Calculated properties

When B1 SrTe ((110) plane strained biaxially by +2.4%, remaining dimensions unchanged) is calculated with PBEsol, the mean NN distance is 3.343 Å, the distance from strontium to the closest atom in its first coordination shell is 3.343 Å and the longest Sr–neighbour distance in the first coordination sphere is 3.382 Å.

We ran PBEsol on CdO (Fm-3m) and found that its volume is 12.9 Å³/atom. When it is measured, the volume is 12.94 Å³/atom (diffraction).

When Ir3LaB2 (P6/mmm) is calculated with PBE, the volume is 14.0 Å³/atom. When it is measured, the volume is 13.82 Å³/atom (diffraction).

We ran HSE06@PBE on zinc-blende BeSe (F-43m) and found that its computed VBM–CBM gap is 3.43 eV. As measured, it has a band gap of 4.2 eV.